Q: What does GGA-PBEsol give for In5AlN6 (P-4m2, no. 115) ((001) in-plane biaxial strain of +1.5%)?
A: The cell volume per atom is 15 Å3/atom.

Task: estimate the PBE+U result for Mn4CoVO8 (P-1, no. 2).
Answer: cell volume per atom 12 Å3/atom

Q: What does rigid-ion Morse (force field) give for ordered Ge0.25Si0.75O2 (Cmmm, no. 65) ((001) in-plane biaxial strain of -0.8%)?
A: The cell volume per atom is 9 Å3/atom.

Task: estimate the PET-MAD-S 1.6 (machine-learned potential) result for Mg2MoN2Br (P-6m2, no. 187).
Answer: cell volume per atom 14 Å3/atom

Task: estimate the GGA-PBEsol result for ZrLiPb2 (P4/nmm).
Answer: cell volume per atom 22 Å3/atom

Q: What does non-SCC DFTB (tight binding) give for 19H-SiC (P3m1) (-1.5% biaxial strain in the (0001) plane)?
A: The cell volume per atom is 10 Å3/atom.
Measurements on unstrained SiC (P3m1) find a volume of 10.34 Å³/atom (diffraction).

Task: estimate the GGA-PBEsol result for fluorite-type purple plague (-1.5% axial strain in the [001] direction).
Answer: cell volume per atom 18 Å3/atom
As measured, unstrained AuAl2 (Fm-3m) has a volume of 18.00 Å³/atom (diffraction).

Q: What does PET-MAD-S 1.6 (machine-learned potential) give for AuAg2CuIn (R3m, no. 160) (under 2 GPa)?
A: The cell volume per atom is 17 Å3/atom.